Calculated properties

When monoclinic N (space group C2/c, monoclinic) (pressure: 6 GPa) is calculated with HSE06+D3(BJ) (remark: without LO-TO splitting), the ω_max(Γ) is 2573 cm⁻¹. When N2 (Pa-3) at ambient pressure is measured, the highest zone-centre phonon is 2328 cm⁻¹ (Raman).
We ran SevenNet-0 (machine-learned potential) on tetragonal NdFeSi3 (space group I4mm, tetragonal) and found that its formation energy from the elements is -0.6 eV/atom.
When orthorhombic ordered Ge0.2Si0.8 (space group Imma, orthorhombic) is calculated with hybrid DFT (HSE06), the calculated minimum direct band gap is 1.066 eV.
We ran DFT (r2SCAN) on chalcopyrite AgInS2 and found that its softest optical mode frequency at q = 0 (negative if unstable) is 31.68 cm⁻¹.
When tetragonal ordered Mg0.2Cd0.8O (space group I4/m, tetragonal) (under biaxial strain of +2% in the (100) plane) is calculated with hybrid DFT (HSE06), the V/N is 13 Å^3/atom.
We ran DFT (r2SCAN) on cubic NbCoSi (space group F-43m, cubic) and found that its V/N is 15 Å^3/atom.
We ran DD-PBE0 on monoclinic ordered LiAl0.5Ga0.5I4 (space group C2, monoclinic) (ε_[001] = -1.5%, uniaxial) and found that its calculated minimum direct band gap is 4.866 eV.
When AlSe (space group C2/m) is calculated with PET-OMAD-S (machine-learned potential) (remark: doubtful: it includes the strain energy of another functional's geometry), the structural energy difference relative to the R3m form is 40.22 meV/atom.
When tetragonal HfZr4Au (space group P4/mmm, tetragonal) is calculated with hybrid DFT (HSE06), the V/N is 22 Å^3/atom.
We ran DFT (r2SCAN) on tetragonal AgAlSiSe4 (space group I-4, tetragonal) (ε_[001] = +1%, uniaxial) and found that its calculated VBM–CBM gap is 2.3 eV.
We ran DFT (r2SCAN) on monoclinic KLiSnS2 (space group C2/m, monoclinic) (remark: doubtful) and found that its hole effective mass (harmonic mean over directions) is 2.390 mₑ.
We ran DFT (LDA) on orthorhombic Ag2PbS2Te (space group Imm2, orthorhombic) and found that its average DOS within approximately ±0.2 eV of the Fermi level is 0.154 states/eV per atom.
When tetragonal Mo2Al3 (space group P4/m, tetragonal) is calculated with PET-MAD-S 1.6 (machine-learned potential), the V/N is 15 Å^3/atom.
We ran hybrid DFT (HSE06) on Y2ZrNiCu2Al3 (space group Amm2) (remark: doubtful: it relaxed to a cell whose proportions differ from the given one's by over 8%) and found that its average DOS within approximately ±0.2 eV of the Fermi level is 0.466 states/eV per atom.
We ran AM05 on rhombohedral ScGaAl2O6 (space group R3m, rhombohedral) and found that its hole effective mass (harmonic mean over directions) is 0.901 mₑ.
When W2Ti2CuAl3 (space group P4mm) is calculated with DFT (r2SCAN), the calculated density is 8.355 g/cm^3, the average distance from each atom to its closest neighbor is 2.680 angstrom, the length of lattice vector a is 3.789 angstrom, the c lattice constant is 8.415 angstrom and the average distance from the Ti site to its 12 nearest neighbors is 2.790 angstrom.
We ran hybrid DFT (HSE06) on rhombohedral NaAgGa2O4 (space group R-3m, rhombohedral) (superlattice with a 1 + 1 repeat) and found that its average electron effective mass is 0.36 mₑ.
We ran DFT (PBEsol) on tetragonal LaRu2Si2B (space group P4/mmm, tetragonal) and found that its ρ(300 K) is 25 μΩ·cm.
We ran hybrid DFT (HSE06) on hexagonal Zr6FeIn2 (space group P-62m, hexagonal) and found that its average DOS within approximately ±0.2 eV of the Fermi level is 0.921 states/eV per atom.
When orthorhombic Ni2CuAl (space group Pmmm, orthorhombic) is calculated with WC, the average DOS within approximately ±0.2 eV of the Fermi level is 0.348 states/eV per atom, the average Fermi velocity is 5.616 10⁵ m/s and the structural energy difference relative to the P4/mmm form is 48.56 meV/atom.
When monoclinic Mg2BeS3 (space group Cc, monoclinic) (shear strain of +4.5% between the [010] and [001] directions) is calculated with DFT (r2SCAN), the static dielectric constant is 7.
We ran HISS on L10 TiAl (ε_[001] = -1%, uniaxial) and found that its softest optical mode frequency at q = 0 (negative if unstable) is 292.6 cm⁻¹.
When trigonal HfTi2S6 (space group P-31m, trigonal) is calculated with r2SCAN+D3(BJ), the V/N is 20 Å^3/atom.
When greenockite (CdS) (uniaxial ε_[0001] = +2%, ε⊥ = 0) is calculated with r2SCAN+D3(BJ)-ATM, the static dielectric constant is 9. Experiment gives unstrained CdS (P63mc) a static permittivity of 9.02 (single crystal, 300 K, component for shear acoustic mode).
We ran PBEsol0+SOC on rhombohedral LiSc2NbO6 (space group R3, rhombohedral) (biaxially strained by +4.5% in the (0001) plane, cell otherwise fixed) and found that its calculated minimum direct band gap is 6.103 eV, its energy relative to the unstrained structure is 48.90 meV/atom and its direction-averaged in-plane stress σip (positive for tension) is 14.21 GPa.
When monoclinic ordered Ga0.75In0.25As0.25Sb0.5P0.25 (space group Pm, monoclinic) is calculated with DFT (r2SCAN), the average distance from the In site to its 4 nearest neighbors is 2.661 angstrom.
We ran DFT (r2SCAN) on tetragonal AgPbSeF (space group P4/nmm, tetragonal) and found that its length of lattice vector a is 4.127 angstrom, its c lattice constant is 9.525 angstrom, its calculated density is 8.454 g/cm^3, its average distance from each atom to its closest neighbor is 2.665 angstrom, its shortest F nearest-neighbour distance is 2.545 angstrom and its largest F–ligand distance in the first coordination shell is 2.545 angstrom.
We ran hybrid DFT (HSE06) on tetragonal ordered BaS0.25Se0.75 (space group P4/mmm, tetragonal) (keeping the Sr4SSe3 lattice) and found that its calculated VBM–CBM gap is 2.5 eV.
We ran DFT (PBEsol) on PtPdNi4 (space group F-43m) (on the lattice of MnPdNi4) (remark: without LO-TO splitting) and found that its ω_max(Γ) is 426 cm⁻¹.
When tetragonal NaIn3 (space group I4/mmm, tetragonal) is calculated with hybrid DFT (HSE06), the average DOS within approximately ±0.2 eV of the Fermi level is 0.419 states/eV per atom and the average Fermi velocity is 10.40 10⁵ m/s.
We ran DD-r2SCANH on rhombohedral Cd6ZnS7 (space group R3m, rhombohedral) and found that its calculated minimum direct band gap is 2.500 eV.
When rhombohedral GeSbTe3 (space group R-3, rhombohedral) is calculated with PET-OMat-S+D3(BJ) (machine-learned potential) (remark: without LO-TO splitting), the ω_max(Γ) is 273 cm⁻¹.